DFT results

compound, space group, case, functional, remark, work function Φ [eV], lab value
Sc2RuSn, P4/mmm, "(110) surface, 4.5 Å film", HSE03, -, 3.75, -
Sc3Ni2Ga, P4/mmm, "(101) surface, 12.0 Å film", OFR2, -, 3.64, -
ordered NiSe1.5S0.5, -, "neutral Ni on the Se site (site 3 of 3) in a sheet, supercell size: 36 atoms", PBEsol, -, 5.12, -
(11-20)-oriented Au2 In1 Sb1 surface, "R-3m, No. 166", 8.3 Å thick film, r2SCAN, -, 4.56, -
(11-20)-oriented Ag1 Au1 Mg1 Sr1 surface, "R3m, No. 160", 14.0 Å thick film, HSE06, -, 3.41, -
(001)-oriented Sc1 Te1 Zr1 surface, "P4/nmm, No. 129", 7.9 Å thick film, HISS, -, 2.68, -
(110)-oriented Al3 Ni1 Rh2 surface, "P4/mmm, No. 123", 8.4 Å thick film, PBEsol, -, 4.88, -
(110)-oriented Cu2 Pd1 Pt1 surface, "Fm-3m, No. 225", 6.3 Å thick film, MGGAC, -, 5.26, -
Ag1 Cu1 S6, "C2/m, No. 12", "sheet, 2-layer", r²SCAN+D3(BJ), -, 5.15, -
Mo1 Ta1 W2, -, "(010) film, ≈11-Å-thick layer with the outermost Mo substituted by Ti, indices in the ordered crystal's lattice basis", HSE06, -, 4.89, -
Nb2WCN2, P-6m2, "(11-20) surface, 7.3 Å film", r²SCAN+SOC, -, 4.31, -
B1 Ni6 Y2, -, "(111) film, ≈9-Å-thick layer with the outermost Y substituted by Er, indices in the ordered crystal's lattice basis", HSE06, -, 3.54, -
(11-20)-oriented Mo1 N4 Ta1 W2 surface, "P-6m2, No. 187", 4.3 Å thick film, PBEsol, -, 4.13, -
Co2 Ni1 Te6, "P-31m, No. 162", "sheet, number of layers: 1", HISS+SOC, -, 5.44, -
RuFeAl2, Fm-3m, "(110) surface, 4.1 Å film", r2SCAN, doubtful, 4.58, -
(110)-oriented Pt surface, "I4/mmm, No. 139", 7.1 Å thick film, r²SCAN+SOC, -, 5.74, Pt (Fm-3m): work function = 5.4 eV ((110) face)
V3WRu2, Cmmm, "(010) surface, 6.4 Å film", r2SCAN, -, 4.84, -
Rh7Pt2, P-31m, "(10-10) surface, 8.1 Å film", PBEsol, -, 4.95, -
Zr2TiN, Immm, "(010) surface, 8.1 Å film", HSE06, -, 3.20, -
(001)-oriented Ce1 F1 S1 surface, "P4/nmm, No. 129", 13.8 Å thick film, r2SCAN, -, 4.95, -
Au3 Cu1 Hf2, -, "(110) film, t ≈ 7 Å, outermost Au atoms replaced with Pd", HSE06, -, 4.17, -
(010)-oriented Pt2 Ru5 surface, "Immm, No. 71", 9.5 Å thick film, vdW-DF, -, 4.82, -
(10-10)-oriented In2 Rh1 surface, "P-62m, No. 189", 19.2 Å thick film, HSE06, -, 4.20, -
(001)-oriented Ge2 Sc1 surface, "Cmcm, No. 63", 5.7 Å thick film, BEEF-vdW, -, 4.07, -
(110)-oriented Al3 Pt1 surface, "Pnma, No. 62", 7.6 Å thick film, LDA, -, 4.43, -
(111)-oriented B1 Co6 Ti2 surface, "Fm-3m, No. 225", 8.4 Å thick film, PBEsol, -, 5.21, -
(10-10)-oriented Au5 Cu1 surface, "P-62m, No. 189", 17.0 Å thick film, r²SCAN+SOC, -, 5.01, -
(101)-oriented Fe1 Ga5 Ru4 surface, "P4/mmm, No. 123", 11.7 Å thick film, LDA, -, 4.20, -
(110)-oriented Al1 Cu4 Y5 surface, "P4/mmm, No. 123", 7.3 Å thick film, r2SCAN, -, 3.33, -
Hf5Ru4Ni, P4/mmm, "(110) surface, 9.0 Å film", mTASK, -, 3.90, -
(101)-oriented Hf5 Nb1 Ru4 surface, "P4/mmm, No. 123", 12.6 Å thick film, GAM, -, 3.64, -
(11-20)-oriented In1 Sn3 surface, "P-6m2, No. 187", 6.6 Å thick film, r2SCAN, -, 4.19, -